Simulation summary

[revPBE] aluminum nitride (AlN): cell volume per atom = 10.8 Å³/atom [experiment: volume = 10.43 Å³/atom (diffraction)]
[GGA-PBEsol] cesium yttrium cadmium selenide CsYCdSe3 [Cmcm]: cell volume per atom = 30.5 Å³/atom [experiment: volume = 30.91 Å³/atom (153 K, diffraction)]
[r2SCAN0] chromium carbide Cr23C6 [Fm-3m]: cell volume per atom = 12.4 Å³/atom [experiment: volume = 10.41 Å³/atom (diffraction)]
[AM05] thallium lead telluride Tl4PbTe3 [I4/mcm]: cell volume per atom = 31.8 Å³/atom [experiment: volume = 31.96 Å³/atom (diffraction)]
[GGA-PBE] Sr2CuO2Cl2 [I4/mmm]: cell volume per atom = 18.4 Å³/atom [experiment: volume = 17.63 Å³/atom (diffraction)]
[revPBE] calcium pyrotantalate (Ca2Ta2O7) [C2]: cell volume per atom = 13.5 Å³/atom [experiment: Ca2Ta2O7 (Fd-3m): volume = 12.67 Å³/atom (diffraction)]
[HSEsol] cubic barium titanate [Pm-3m]: cell volume per atom = 12.3 Å³/atom [experiment: volume = 12.86 Å³/atom (diffraction)]
[AM05] K2Au2SnS4 [P-1]: cell volume per atom = 28.4 Å³/atom [experiment: volume = 26.85 Å³/atom (diffraction)]